DFT results

According to hybrid DFT (HSE06), Ca3Cd4 [Immm] has a calculated VBM–CBM gap of 0.00 eV. According to DD-r2SCANH, Mg-site Lu in cubic MgO2 (site fraction 1/16) has a calculated largest E_g near the Fermi energy of 5.884 eV, a calculated E_LUMO − E_HOMO of 0.000 eV, a total spin moment m_s of the cell of 1 Bohr magnetons and a largest single-site spin moment (m_max) of 0.088 Bohr magnetons. In the lab, MgO2 (Pa-3) shows an optical gap of 4.41 eV (nanostructure, UV-Vis absorption). According to r2SCAN+D3(BJ), tetragonal Zr4AuIn3 [P4/mmm] has a volume of 20.9 Å3/atom. At the DFT (r2SCAN) level, a neutral Ge vacancy (site 3 of 6) in Ge11C [C2] (24-atom cell, Ge-rich) shows an E_form of 0.83 eV.